GGA-PBEsol run on wurtzite beryllium selenide (P6_3mc) finished: GH = 52.83 GPa, modulus of elasticity (Hill average) = 129.7 GPa, elastic stiffness coefficient c11 = 155.4 GPa, elastic stiffness coefficient c12 = 47.43 GPa, elastic stiffness coefficient c13 = 31.73 GPa
MACE-MPA-0 (machine-learned potential) run on CoAg3Cu2Sn6 (P-3m1) finished: GH = 15.97 GPa, modulus of elasticity (Hill average) = 44.17 GPa, elastic stiffness coefficient c11 = 80.01 GPa, elastic stiffness coefficient c12 = 64.30 GPa, elastic stiffness coefficient c13 = 47.23 GPa, elastic stiffness coefficient c33 = 89.55 GPa
PET-OMat-S (machine-learned potential) run on Mg3PCl3 (Pm-3m) finished: GH = 35.85 GPa, modulus of elasticity (Hill average) = 88.13 GPa, elastic stiffness coefficient c11 = 104.2 GPa, elastic stiffness coefficient c12 = 29.24 GPa, elastic stiffness coefficient c44 = 34.80 GPa, isotropic Poisson ratio (VRH) = 0.229
EAM (force field) run on Pd3Fe (C2/m) finished: GH = 55.66 GPa, modulus of elasticity (Hill average) = 152.5 GPa, isotropic Poisson ratio (VRH) = 0.370, longitudinal acoustic velocity (polycrystalline average) = 4.920 km/s, transverse elastic wave velocity in the polycrystal = 2.236 km/s, Debye characteristic temperature from elastic data = 311.5 K
PET-OMAD-S (machine-learned potential) run on Sr2Pt5Zn5 (Amm2) finished: GH = 40.95 GPa, modulus of elasticity (Hill average) = 109.7 GPa
MACE-MPA-0+D3(BJ) (machine-learned potential) run on ordered HfS0.5Se1.5 (P3m1) finished: GH = 24.80 GPa, modulus of elasticity (Hill average) = 59.79 GPa, elastic stiffness coefficient c11 = 122.8 GPa, elastic stiffness coefficient c12 = 18.15 GPa, elastic stiffness coefficient c13 = 6.83 GPa, elastic stiffness coefficient c33 = 40.48 GPa
PET-OMat-S (machine-learned potential) run on Fe3CoB2 (Fmm2) finished: GH = 123.8 GPa, modulus of elasticity (Hill average) = 316.2 GPa, isotropic Poisson ratio (VRH) = 0.278, longitudinal acoustic velocity (polycrystalline average) = 7.240 km/s, transverse elastic wave velocity in the polycrystal = 4.016 km/s, Debye characteristic temperature from elastic data = 641.5 K
MACE-MPA-0 (machine-learned potential) run on ordered Sc0.8Al0.2N (R-3m) finished: GH = 150.7 GPa, modulus of elasticity (Hill average) = 364.4 GPa, elastic stiffness coefficient c11 = 423.9 GPa, elastic stiffness coefficient c12 = 117.3 GPa, elastic stiffness coefficient c13 = 84.64 GPa, elastic stiffness coefficient c33 = 457.6 GPa
PET-OMat-S (machine-learned potential) run on Hg2Ca2AsSb (P4mm) finished: GH = 12.19 GPa, modulus of elasticity (Hill average) = 32.00 GPa, elastic stiffness coefficient c11 = 50.35 GPa, elastic stiffness coefficient c12 = 9.87 GPa, elastic stiffness coefficient c13 = 14.79 GPa, elastic stiffness coefficient c33 = 87.08 GPa
GGA-PBEsol run on LiAsO3 (lithium metaarsenate) (R-3c) finished: GH = 25.05 GPa, modulus of elasticity (Hill average) = 63.53 GPa, elastic stiffness coefficient c11 = 110.5 GPa, elastic stiffness coefficient c12 = 44.85 GPa, elastic stiffness coefficient c13 = 10.04 GPa
MACE-MPA-0 (machine-learned potential) run on Cd2GaIn3O8 (R-3m) finished: GH = 46.41 GPa, modulus of elasticity (Hill average) = 124.6 GPa, elastic stiffness coefficient c11 = 210.0 GPa, elastic stiffness coefficient c12 = 105.3 GPa, elastic stiffness coefficient c13 = 86.22 GPa, elastic stiffness coefficient c33 = 207.0 GPa
MACE-MPA-0 (machine-learned potential) run on A7 elemental antimony finished: GH = 15.35 GPa, modulus of elasticity (Hill average) = 40.44 GPa, elastic stiffness coefficient c11 = 71.28 GPa, elastic stiffness coefficient c12 = 25.14 GPa, elastic stiffness coefficient c13 = 27.31 GPa, elastic stiffness coefficient c33 = 41.29 GPa; vs experiment: shear modulus 20.7 GPa (A7), Young's modulus 78 GPa (rhombohedral), C11 101.3 GPa (single crystal, 295 K), C12 32.2 GPa (α-As type), C13 29.2 GPa (single crystal, 295 K), C33 44.5 GPa (single crystal, ultrasonic pulse echo)
rigid-ion Morse (force field) run on SrTiO3 (strontium titanium trioxide) (R3m) (remark: doubtful) finished: GH = 96.26 GPa, modulus of elasticity (Hill average) = 242.7 GPa, elastic stiffness coefficient c11 = 255.1 GPa, elastic stiffness coefficient c12 = 125.9 GPa, elastic stiffness coefficient c44 = 125.8 GPa, isotropic Poisson ratio (VRH) = 0.261; vs experiment: SrTiO3 (Pm-3m): shear modulus 116.8 GPa, Young's modulus 267 GPa, Poisson's ratio 0.23
PET-OMAD-S (machine-learned potential) run on GaAlBN3 (P3m1) finished: GH = 100.7 GPa, modulus of elasticity (Hill average) = 262.2 GPa, elastic stiffness coefficient c11 = 326.8 GPa, elastic stiffness coefficient c12 = 186.0 GPa, elastic stiffness coefficient c13 = 108.3 GPa, elastic stiffness coefficient c33 = 550.6 GPa
SevenNet-0 (machine-learned potential) run on Co2AgCu (P-6m2) finished: GH = 48.32 GPa, modulus of elasticity (Hill average) = 130.5 GPa, elastic stiffness coefficient c11 = 253.0 GPa, elastic stiffness coefficient c12 = 156.0 GPa, elastic stiffness coefficient c13 = 69.04 GPa, elastic stiffness coefficient c33 = 232.1 GPa
r2SCAN meta-GGA run on KLaHf2S6 (P4/mmm) (remark: doubtful: the cell is unstable against strain in DFT) finished: GH = 38.61 GPa, modulus of elasticity (Hill average) = 100.2 GPa, elastic stiffness coefficient c11 = 159.6 GPa, elastic stiffness coefficient c12 = 34.00 GPa, elastic stiffness coefficient c13 = 44.45 GPa, elastic stiffness coefficient c33 = 178.4 GPa
GFN1-xTB (tight binding) run on PbSi7 (Pm) finished: GH = 31.79 GPa, modulus of elasticity (Hill average) = 82.07 GPa, isotropic Poisson ratio (VRH) = 0.291, longitudinal acoustic velocity (polycrystalline average) = 5.564 km/s, transverse elastic wave velocity in the polycrystal = 3.022 km/s, Debye characteristic temperature from elastic data = 347.6 K
Stillinger-Weber (force field) run on CdHg4ZnTe6 (Cm) finished: GH = 16.28 GPa, modulus of elasticity (Hill average) = 43.50 GPa, isotropic Poisson ratio (VRH) = 0.336, longitudinal acoustic velocity (polycrystalline average) = 2.990 km/s, transverse elastic wave velocity in the polycrystal = 1.487 km/s, Debye characteristic temperature from elastic data = 155.2 K
PET-MAD-S 1.6+D3(BJ) (machine-learned potential) run on Cs4BiTaH12 (P-3m1) finished: GH = 11.03 GPa, modulus of elasticity (Hill average) = 26.64 GPa, elastic stiffness coefficient c11 = 34.27 GPa, elastic stiffness coefficient c12 = 9.26 GPa, elastic stiffness coefficient c13 = 8.99 GPa, elastic stiffness coefficient c33 = 19.05 GPa
MACE-MPA-0 (machine-learned potential) run on NiAuPb4 (I422) finished: GH = 14.02 GPa, modulus of elasticity (Hill average) = 38.96 GPa, elastic stiffness coefficient c11 = 79.60 GPa, elastic stiffness coefficient c12 = 50.80 GPa, elastic stiffness coefficient c13 = 47.77 GPa, elastic stiffness coefficient c33 = 79.15 GPa
PET-OMAD-S (machine-learned potential) run on KBC7 (Amm2) finished: GH = 66.03 GPa, modulus of elasticity (Hill average) = 162.2 GPa, isotropic Poisson ratio (VRH) = 0.228, longitudinal acoustic velocity (polycrystalline average) = 9.916 km/s, transverse elastic wave velocity in the polycrystal = 5.884 km/s, Debye characteristic temperature from elastic data = 825.8 K
PET-OMat-S (machine-learned potential) run on TiIrCoAl (Pmmm) finished: GH = 80.03 GPa, modulus of elasticity (Hill average) = 210.2 GPa, isotropic Poisson ratio (VRH) = 0.313, longitudinal acoustic velocity (polycrystalline average) = 5.451 km/s, transverse elastic wave velocity in the polycrystal = 2.842 km/s, Debye characteristic temperature from elastic data = 396.1 K
MACE-MPA-0 (machine-learned potential) run on Lu2TaNbO8 (C2) finished: GH = 70.37 GPa, modulus of elasticity (Hill average) = 184.0 GPa, isotropic Poisson ratio (VRH) = 0.307, longitudinal acoustic velocity (polycrystalline average) = 5.417 km/s, transverse elastic wave velocity in the polycrystal = 2.858 km/s, Debye characteristic temperature from elastic data = 414.6 K
PET-OMat-S (machine-learned potential) run on MgCu4O5 (I-4m2) finished: GH = 20.58 GPa, modulus of elasticity (Hill average) = 58.64 GPa, elastic stiffness coefficient c11 = 188.1 GPa, elastic stiffness coefficient c12 = 91.00 GPa, elastic stiffness coefficient c13 = 125.6 GPa, elastic stiffness coefficient c33 = 128.1 GPa
PET-MAD-S 1.6 (machine-learned potential) run on Sb7GaAs8 (Pm) finished: GH = 19.34 GPa, modulus of elasticity (Hill average) = 49.40 GPa, isotropic Poisson ratio (VRH) = 0.277, longitudinal acoustic velocity (polycrystalline average) = 3.192 km/s, transverse elastic wave velocity in the polycrystal = 1.773 km/s, Debye characteristic temperature from elastic data = 199.3 K
Stillinger-Weber (force field) run on cadmoselite (cadmium(II) selenide) finished: GH = 31.29 GPa, modulus of elasticity (Hill average) = 78.57 GPa, elastic stiffness coefficient c11 = 97.10 GPa, elastic stiffness coefficient c12 = 33.84 GPa, elastic stiffness coefficient c13 = 29.65 GPa, elastic stiffness coefficient c33 = 101.3 GPa; vs experiment: shear modulus 15.3 GPa, Young's modulus 50 GPa, C11 74.1 GPa (hexagonal, single crystal, 298 K), C12 45.16 GPa (hexagonal, single crystal, 298 K), C13 39.3 GPa (at room temperature, on a single crystal), C33 84.51 GPa (single crystal, 298 K)
PET-MAD-S 1.6 (machine-learned potential) run on C (Fd-3m), at 8 GPa finished: GH = 507.0 GPa, modulus of elasticity (Hill average) = 1098 GPa, elastic stiffness coefficient c11 = 1041 GPa, elastic stiffness coefficient c12 = 138.6 GPa, elastic stiffness coefficient c44 = 548.0 GPa; vs experiment: C (cubic, Fd-3m) at ambient pressure: C11 1076.4 GPa (298 K), C12 125 GPa (single crystal); C (diamond, Fd-3m) at ambient pressure: shear modulus 535 GPa (isotropic average), Young's modulus 1000 GPa, C44 576 GPa (single crystal, 298 K, adiabatic)
GGA-PBE run on Sn3N4 (tritin tetranitride) (I-43d) finished: GH = 35.49 GPa, modulus of elasticity (Hill average) = 91.02 GPa, elastic stiffness coefficient c11 = 90.07 GPa, elastic stiffness coefficient c12 = 59.56 GPa, elastic stiffness coefficient c44 = 61.75 GPa; vs experiment: Sn3N4 (γ, spinel, Fd-3m): shear modulus 64 GPa (nanoindentation)
PET-OMat-S (machine-learned potential) run on InAl5P6 (Cm) finished: GH = 43.56 GPa, modulus of elasticity (Hill average) = 110.2 GPa, isotropic Poisson ratio (VRH) = 0.265, Vickers hardness (empirical model) = 6.577 GPa, longitudinal acoustic velocity (polycrystalline average) = 7.001 km/s, transverse elastic wave velocity in the polycrystal = 3.961 km/s
MACE-MPA-0 (machine-learned potential) run on CoPt3SiGe3 (Pm) finished: GH = 58.08 GPa, modulus of elasticity (Hill average) = 155.4 GPa
EAM (force field) run on Ag2Cu2Al (Immm) finished: GH = 31.65 GPa, modulus of elasticity (Hill average) = 87.32 GPa, isotropic Poisson ratio (VRH) = 0.379, longitudinal acoustic velocity (polycrystalline average) = 4.489 km/s, transverse elastic wave velocity in the polycrystal = 1.980 km/s, Debye characteristic temperature from elastic data = 268.6 K
PET-OMat-S (machine-learned potential) run on Cr2CO (R-3m) (remark: not the ground state) finished: GH = 112.3 GPa, modulus of elasticity (Hill average) = 267.0 GPa, elastic stiffness coefficient c11 = 284.4 GPa, elastic stiffness coefficient c12 = 33.66 GPa, elastic stiffness coefficient c13 = 89.86 GPa, elastic stiffness coefficient c33 = 302.2 GPa